DFT (PBEsol) predicts that CaCd<sub>2</sub>Ga<sub>2</sub>N<sub>4</sub> [Cm] has a frequency of the lowest Γ-point optical mode (negative values denote imaginary frequencies) of 65.23 cm⁻¹. Experiment gives unstrained PdTe (P63/mmc) a volume of 21.17 Å³/atom (diffraction). hybrid DFT (HSE06) predicts that kotulskite (PdTe) (+1.2% biaxial strain in the (10-10) plane) has a cell volume per atom of 21.5 Å³ per atom. MS0 predicts that HfAuIn [F-43m] has a hole effective mass (harmonic mean over directions) of 0.517 m_0. DFT (PBEsol) gives D03 Mg3Y [Fm-3m] (remark: doubtful: the k-mesh, or the interpolation on it, may be too coarse) a DOS within ~0.2 eV of E<sub>F</sub> of 0.468 states/eV per atom and a mean carrier speed at the Fermi energy of 6.318 10⁵ m/s. DFT (r2SCAN) gives ReB3 [R-3m] a density of 10.03 g/cm^3, an average nearest-neighbour interatomic distance of 1.832 angstrom, a lattice parameter a of 5.168 angstrom, a unit cell dimension c of 9.396 angstrom and a mean distance between the rhenium site and the 12 closest atoms of 2.328 angstrom. r2SCAN+D3(BJ) gives TiO3 [Cmcm] a frequency of the lowest Γ-point optical mode (negative values denote imaginary frequencies) of 143.4 cm⁻¹. Experimentally, CaTiO3 (Pnma) has a band gap of 3.5 eV (approximate value). PBEsol+DMFT predicts that CaTiO3 [R-3] has a computed VBM–CBM gap of 4.89 eV. hybrid DFT (HSE06) gives Mg2InGa [P4/mmm] a heat of formation of -0.12 eV/atom.